DFT results

tetragonal ordered Ge₀.₅Si₀.₅O₂ (P4̄2₁m) by HSE06@PBE → calculated largest spacing between adjacent energy levels near the Fermi level 4.963 eV, calculated energy separation between the highest filled and lowest empty states 4.963 eV
cubic Ba₂MnMoO₆ (Fm3̄m), N incorporated on the O sublattice, x_N = 16.7% by HSE → calculated largest spacing between adjacent energy levels near the Fermi level 2.085 eV, calculated energy separation between the highest filled and lowest empty states 2.085 eV, cell spin magnetic moment 4 Bohr magnetons, largest on-site spin moment 3.700 Bohr magnetons
cubic ordered Ga₀.₇₅Al₀.₂₅N (P4̄3m) by HSE → calculated largest spacing between adjacent energy levels near the Fermi level 3.640 eV, calculated energy separation between the highest filled and lowest empty states 3.640 eV [measured: Ga0.75Al0.25N (alloy, amorphous): optical gap 4.1 eV (film, from transmission cutoff near 300 nm, UV-visible transmission)]
tetragonal ordered Sc₀.₇₅In₀.₂₅N (I4/mmm), neutral antisite Sc on the In sublattice, 32-atom host supercell by r²SCAN → calculated largest spacing between adjacent energy levels near the Fermi level 0.906 eV, calculated energy separation between the highest filled and lowest empty states 0.906 eV
hexagonal magnesium sulphide (P6₃mc) by B3LYP → calculated largest spacing between adjacent energy levels near the Fermi level 4.988 eV, calculated energy separation between the highest filled and lowest empty states 4.988 eV
tetragonal ordered AlP₀.₅As₀.₅ (P4̄m2), Ge incorporated on the As sublattice, 1-in-8 replacement by r²SCAN → calculated largest spacing between adjacent energy levels near the Fermi level 1.267 eV, calculated energy separation between the highest filled and lowest empty states 0.000 eV
orthorhombic ordered Sn₀.₇₅Ge₀.₂₅O₂ (Immm), N incorporated on the O sublattice (site 3 of 3), 1-in-16 replacement by AM05 → calculated largest spacing between adjacent energy levels near the Fermi level 0.527 eV, calculated energy separation between the highest filled and lowest empty states 0.527 eV
platinum diselenide, isolated sheet by HSE → calculated largest spacing between adjacent energy levels near the Fermi level 1.998 eV, calculated energy separation between the highest filled and lowest empty states 1.998 eV
CdZn3S4 (P3m1), neutral S vacancy (site 1 of 4), 32-atom cell by PBE0 → calculated largest spacing between adjacent energy levels near the Fermi level 3.040 eV, calculated energy separation between the highest filled and lowest empty states 3.040 eV [measured: Cd0.25Zn0.75S (alloy, P63mc): band gap 3.2 eV (film, optical absorption)]
monoclinic NaYC₂O₆ (C2), Ga incorporated on the C sublattice, 1-in-6 replacement by DFT-LDA → calculated largest spacing between adjacent energy levels near the Fermi level 3.908 eV, calculated energy separation between the highest filled and lowest empty states 0.327 eV
rhombohedral LN (R3c), neutral native O interstitial, 40-atom host supercell by PW91 → calculated largest spacing between adjacent energy levels near the Fermi level 2.769 eV, calculated energy separation between the highest filled and lowest empty states 2.769 eV [measured: undoped LiNbO3 (trigonal, R3c): band gap 4.2 eV (single crystal)]
orthorhombic cadmium orthostannate (Pbam), neutral Cd monovacancy, 28-atom host supercell by vdW-DF-cx → calculated largest spacing between adjacent energy levels near the Fermi level 0.399 eV, calculated energy separation between the highest filled and lowest empty states 0.000 eV